Simulation summary

GdNbO4 [C2/c], Cu substituting for Nb, 1 in 4 by DFT-HSE06 -> theoretical widest gap near the Fermi level 2.428 eV, theoretical gap between filled and empty levels 1.694 eV, net spin moment of the cell 26 μB, largest spin moment on one atom 6.937 μB [observed: undoped GdNbO4 (monoclinic fergusonite, C2/c): band gap = 4.93 eV (powder, UV-vis diffuse reflectance)]
kullerudite (nickel diselenide), (100) facet, 7.3 Å thick by DFT-r2SCAN -> mean distance to the nearest neighbour 2.323 Å, distance between the film's outermost nuclei 6.747 Å, shortest distance between two atoms 2.264 Å
AlB2-type zirconium diboride [P6/mmm], S_B defect, 1 out of 16 by vdW-DF-cx -> density of states within about 0.4 eV of the Fermi level 0.264 states/eV per atom
Sr2Zr3O8 [C2/m] by rigid-ion Morse (force field) -> bulk modulus 99 GPa